- Fe2PtPd (Pmmm), (110) surface, 8.7 Å film: PBEsol net magnetization 1.67 μ_B/atom
- CoMnNiPd (Pmm2): BLYP net magnetization 1.55 μ_B/atom
- Co3Ge2SiTi3 (P-6): PBE net magnetization 0.06 μ_B/atom
- Fe3Sn (P63/mmc), (0001) surface, 8.5 Å film: PBEsol net magnetization 1.68 μ_B/atom
- Al2Co3Ti (Pmma): PBE net magnetization 0.16 μ_B/atom
- VNbO4 (Pmma): PBEsol net magnetization 0.33 μ_B/atom
- Ti2Zn, (001) thin film, about 11 Å thick, with Hf for the outermost Ti: LDA net magnetization 0.00 μ_B/atom
- nickel, (111) surface, 4.1 Å film: PBE net magnetization 0.70 μ_B/atom
- Fe2O3 (R-3c): PBE net magnetization 0.40 μ_B/atom; vs measured: saturation moment per atom 0.002 μB (α (hematite), in a saturating field, along perpendicular to [111], weak ferromagnetic moment of canted antiferromagnet)
- manganese aluminum germanide, (100) thin film, about 10 Å thick, with Fe for the outermost Mn: PBE net magnetization 0.69 μ_B/atom
- Ta2MoCo (Fm-3m), (110) surface, 4.5 Å film: PBE net magnetization 0.00 μ_B/atom
- B2 FeCo (Pm-3m), (110) surface, 9.9 Å film: PBEsol net magnetization 2.21 μ_B/atom
- RuCoNiAl (F-43m), (110) surface, 8.1 Å film: r²SCAN net magnetization 0.77 μ_B/atom
- Mn2P2Sr (P-3m1), (11-20) surface, 5.7 Å film: r²SCAN net magnetization 1.19 μ_B/atom
- O4TiV (I-4m2): PBE net magnetization 0.17 μ_B/atom
- BaMn2P2 (I4/mmm), (101) surface, 7.2 Å film: r²SCAN net magnetization 1.05 μ_B/atom
- ferrous chloride (P42/mnm), (100) surface, 14.9 Å film: PW91 (remark: not the ground state) net magnetization 1.33 μ_B/atom
- CoAg (P-6m2): PBE net magnetization 0.88 μ_B/atom
- O4TaTi (Cmmm), (010) surface, 3.4 Å film: LDA net magnetization 0.17 μ_B/atom
- Li2MgMn3O8 (R-3m): PBE net magnetization 0.64 μ_B/atom; vs measured: Li2MgMn3O8 (P4332): net moment 0.643 μB/atom (roughly, at 1.8 K, by magnetisation measurements, on a polycrystal)
- α-iron, (001) surface, 4.2 Å film: PBE net magnetization 2.78 μ_B/atom
- L12 Pt3Mn (Pm-3m), (111) surface, 9.1 Å film: LDA (remark: doubtful) net magnetization 1.07 μ_B/atom
- Co2MnP2W (Pmn21): PBEsol net magnetization 0.52 μ_B/atom
- F4MnNa (P21/c), (001) surface, 11.2 Å film: PBEsol+U net magnetization 0.67 μ_B/atom
- vanadium diselenide (P-3m1): r²SCAN (remark: not the ground state) net magnetization 0.34 μ_B/atom
- FeMn (Pm-3m), (110) surface, 5.9 Å film: LDA net magnetization 1.36 μ_B/atom
- titanium(III) oxyfluoride (R-3m), (0001) surface, 5.8 Å film: PBE net magnetization 0.33 μ_B/atom
- sodium ferrite (R-3m), (11-20) surface, 5.7 Å film: r²SCAN net magnetization 1.25 μ_B/atom
- Co3Cu (Pm-3m), (111) surface, 4.1 Å film: PBE net magnetization 1.33 μ_B/atom
- CoO5Zn4 (Immm): LAK net magnetization 0.30 μ_B/atom
- tetragonal iron(II) telluride (P4/nmm): PBE net magnetization 1.00 μ_B/atom
- Ga2NiSe4 (I-42m), (101) surface, 9.8 Å film: PBE net magnetization 0.29 μ_B/atom